Within DFT (PBEsol), cubic CdZnGa<sub>4</sub>O<sub>8</sub> (space group #216) (+2.4% uniaxial deformation along [110]) (remark: doubtful) is found to have a hole effective mass m<sub>h</sub>* harmonically averaged over directions of 1.987 m₀.

Ni2TeCS2 (space group P21) (+1% biaxial strain in the (001) plane, other dimensions held) was studied in DFT (PBE), where its density of states N(E) averaged over approximately E<sub>F</sub> ± 0.4 eV equals 0.563 states/eV per atom, its ΔE vs. the undeformed cell equals 1.724 meV atom⁻¹ and its avg. in-plane stress (+ = tension) equals 1.751 GPa.

Within SCAN, tetragonal TaNiAl<sub>2</sub> (space group #119) (-1.5% uniaxial deformation along [001]) is found to have a density of states N(E) averaged over approximately E<sub>F</sub> ± 0.2 eV of 0.750 states/eV per atom and an average electron speed at the Fermi level of 3.351 10⁵ m/s.

Within PW91, Ag2TaNbO6 (space group R3) is found to have a hole effective mass m<sub>h</sub>* harmonically averaged over directions of 1.838 m₀.

Within MACE-MPA-0 (machine-learned potential), orthorhombic SrCaTi<sub>2</sub>O<sub>6</sub> (space group #63) is found to have a volume per atom of 12 Å^3/atom.

GaPb3 (space group P63/mmc) (+3% biaxial strain in the (0001) plane) was studied in DFT (PBE), where its perpendicular strain ε<sub>⊥</sub> along the (0001) normal equals -2.654 %.

monoclinic BaBiO3 (space group C2/m) (+4.5% shear strain between [010] and [001]) was studied in DFT (PBEsol) (remark: doubtful), where its density of states N(E) averaged over approximately E<sub>F</sub> ± 0.2 eV equals 0.040 states/eV per atom.

Within PBE+U, tetragonal Eu<sub>2</sub>PdIn<sub>8</sub> (space group #123) is found to have a net magnetic moment μ of 0.0 μ_B/atom.

Within DFT (PBEsol), rhombohedral TaCuAl<sub>10</sub> (space group #148) is found to have a density of states N(E) averaged over approximately E<sub>F</sub> ± 0.4 eV of 0.425 states/eV per atom.

Within SevenNet-0 (machine-learned potential), trigonal Au<sub>2</sub>ScGaS<sub>4</sub> (space group #164) is found to have a bulk modulus K of 54 GPa.

Within MACE-MPA-0 (machine-learned potential), monoclinic Mn<sub>2</sub>Rh<sub>2</sub>SbAs<sub>3</sub> (space group #6) is found to have a formation energy per atom of -0.3 eV atom⁻¹.

Within HSE06@PBE, sinoite (disilicon dinitride oxide) ((010)-plane biaxial strain: +2.4%) is found to have a theoretical minimum direct band gap of 6.058 eV.

monoclinic Nb<sub>2</sub>FeNiS<sub>2</sub> (space group #6) was studied in DFT (PBE) (remark: doubtful), where its volume per atom equals 15 Å^3/atom.

Within DFT-LDA, In2TeS (space group Fmmm) (+1.2% shear strain between [100] and [010]) is found to have a ΔE vs. the undeformed cell of 0.069 meV atom⁻¹ and a τ<sub>shear</sub> of 0.084 GPa.

Within DFT (PBE), orthorhombic Na<sub>4</sub>Ag<sub>2</sub>SbAs (space group #38) is found to have a formation energy per atom of -0.4 eV atom⁻¹.

rhombohedral In<sub>8</sub>P<sub>7</sub>As (space group #146) (-2.4% uniaxial deformation along [0001]) was studied in PBE+D3, where its ΔE vs. the undeformed cell equals 3.831 meV atom⁻¹ and its uniaxial normal stress (compression negative) equals -2.110 GPa.

monoclinic Ge<sub>3</sub>Si<sub>3</sub>N<sub>8</sub> (space group #5) was studied in SevenNet-0 (machine-learned potential), where its volume per atom equals 11 Å^3/atom.

Within DFT (PBE), a free-standing 2D crystal of iron selenide (FeSe) (+2% uniaxial strain along the shortest lattice vector, other dimensions fixed) (remark: doubtful) is found to have a density of states N(E) averaged over approximately E<sub>F</sub> ± 0.2 eV of 0.694 states/eV per atom, a ΔE vs. the undeformed cell of 2.089 meV atom⁻¹ and a uniaxial membrane stress (negative in compression) of 1.051 N/m.

monoclinic Nb<sub>3</sub>NiSi<sub>4</sub> (space group #6) was studied in revPBE (remark: doubtful: it includes the strain energy of another functional's geometry), where its formation energy per atom equals -0.4 eV atom⁻¹.

SnGe2N4 (space group R3m) was studied in DFT (PBEsol), where its bulk modulus K equals 205 GPa.

In experiments on unstrained LiAlO2 (γ, P41212), a = 5.169, c = 6.268 Å and the density is 2.55 g/cm³. Within DFT (PBEsol), gamma-lithium aluminate ((001)-plane biaxial strain: -0.8%) is found to have a lattice parameter along the a axis of 5.132 angstrom, a unit-cell edge length c of 6.308 angstrom, a density of 2.636 g cm⁻³, an average nearest-neighbor distance ⟨d<sub>NN</sub>⟩ of 1.805 angstrom, a shortest center-to-vertex distance in the Li coordination polyhedron of 1.939 angstrom and a largest Li–ligand distance in the first coordination shell of 2.035 angstrom.

Within WC, monoclinic Cd<sub>4</sub>SeTe<sub>3</sub> (space group #6) is found to have a theoretical energy gap of 0.4 eV.

tetragonal Pb<sub>3</sub>S<sub>2</sub>Se (space group #139) (+1% uniaxial deformation along [001]) was studied in r2SCAN meta-GGA, where its ⟨ε<sub>⊥</sub>⟩ equals -0.106 %.

orthorhombic HfWO<sub>5</sub> (space group #31) was studied in DFT (PBEsol), where its m<sub>e</sub>* equals 0.68 m₀.

In experiments on HgSe (F-43m), the density is 8.25 g/cm³ (300 K). wurtzite HgSe (space group P63mc) was studied in DFT (PBEsol), where its density equals 7.979 g cm⁻³, its average nearest-neighbor distance ⟨d<sub>NN</sub>⟩ equals 2.661 angstrom, its lattice parameter along the a axis equals 4.348 angstrom, its unit-cell edge length c equals 7.106 angstrom and its average Hg-site bond length (4 nearest neighbors) equals 2.663 angstrom.

Experimentally, LiCoF4 (P21/c) has a volume of 10.65 Å³/atom (diffraction). Within r2SCAN meta-GGA, monoclinic LiCoF<sub>4</sub> (space group #14) (remark: not the ground state) is found to have a volume per atom of 11 Å^3/atom.

As measured, unstrained PbI2 (P-3m1) has a band gap of 2.32 eV (298 K, direct). 2H-lead iodide (space group #164) ((0001)-plane biaxial strain: -1.2%) was studied in GW (G0W0 from PBE), where its theoretical minimum direct band gap equals 3.034 eV.

Within r²SCAN+D3(BJ)-ATM, a free-standing 2D crystal of sodium hexachloroniobate (NaNbCl<sub>6</sub>) (biaxial in-plane strain ε = +3%) is found to have a theoretical minimum direct band gap of 2.640 eV.

Within MACE-MPA-0 (machine-learned potential), orthorhombic Cu<sub>5</sub>NiSn<sub>2</sub> (space group #25) (remark: without LO-TO splitting) is found to have a highest phonon wavenumber at q = 0 (without LO–TO splitting) of 202 cm^-1.

Co2Cu2Al (space group Imm2) (-1% uniaxial strain along [100]) was studied in EAM (force field) (remark: doubtful: it relaxed to a cell whose proportions differ from the given one's by over 8%), where its ΔE vs. the undeformed cell equals 0.398 meV atom⁻¹ and its uniaxial normal stress (compression negative) equals -1.056 GPa.

tetragonal Ba<sub>3</sub>In<sub>2</sub>O<sub>6</sub> (space group #139) (+2.4% uniaxial deformation along [001]) was studied in SCAN, where its theoretical minimum direct band gap equals 1.948 eV.

Within DFT (PBE), Fe2Co7Ni (space group P3m1) is found to have a lattice parameter along the a axis of 2.491 angstrom, a unit-cell edge length c of 20.49 angstrom, a density of 8.787 g cm⁻³, an average nearest-neighbor distance ⟨d<sub>NN</sub>⟩ of 2.468 angstrom, a shortest center-to-vertex distance in the Ni coordination polyhedron of 2.491 angstrom and a largest Ni–ligand distance in the first coordination shell of 2.493 angstrom.